Simulation summary

In experiments on NdCu2In (Fm-3m), the volume is 19.10 Å³/atom (diffraction). Calculations on L21 NdCu2In with DFT-r2SCAN yield an atomic volume of 19.1 Å³/atom. Calculations on La2SbI2 in P-3m1, No. 164 with rev-vdW-DF2 yield an atomic volume of 38.9 Å³/atom. Calculations on Fe2Al in P-3m1, No. 164 with DFT-r2SCAN yield an atomic volume of 12.3 Å³/atom. In the lab, NbIrGe (Pnma) shows a volume of 15.52 Å³/atom (diffraction). With DFT-r2SCAN, we obtain for half-Heusler NbIrGe in F-43m an atomic volume of 17.9 Å³/atom. With r2SCAN+rVV10, we obtain for Hg2GaTaO6 in R-3, No. 148 an atomic volume of 11.6 Å³/atom. Calculations on SrNi4Al in Cmmm, No. 65 with DFT-r2SCAN yield an atomic volume of 14.8 Å³/atom. Experiment gives La2GeI2 (P-3m1) a volume of 37.29 Å³/atom (diffraction). Calculations on La2GeI2 in P-3m1, No. 164 with vdW-DF-cx yield an atomic volume of 36.7 Å³/atom. Calculations on Ba3TiTe5 in Imm2, No. 44 with r2SCAN+rVV10 yield an atomic volume of 33.3 Å³/atom. Calculations on LuAlI4 in P2/c, No. 13 with DFT-r2SCAN yield an atomic volume of 42.6 Å³/atom. Measurements on NbON (P21/c) find a volume of 10.65 Å³/atom (diffraction). Calculations on baddeleyite-type NbON in P21/c with DFT-r2SCAN yield an atomic volume of 10.7 Å³/atom. Calculations on PdHf2S6 in P-3m1 with r2SCAN+rVV10 yield an atomic volume of 21.1 Å³/atom. Calculations on LiTmS2 in P4/mmm with DFT-r2SCAN yield an atomic volume of 19.4 Å³/atom. With DFT-r2SCAN, we obtain for LaLuS3 in Pnma, No. 62 an atomic volume of 24.4 Å³/atom. With r2SCAN+rVV10, we obtain for IrB2 in R-3m, No. 166 an atomic volume of 9.3 Å³/atom. Calculations on La2AsO2 in P-1, No. 2 with DFT-r2SCAN yield an atomic volume of 22.5 Å³/atom. As measured, HoNi2P2 (I4/mmm) has a volume of 13.83 Å³/atom (diffraction). Calculations on HoNi2P2 in I4/mmm, No. 139 with DFT-r2SCAN yield an atomic volume of 13.8 Å³/atom.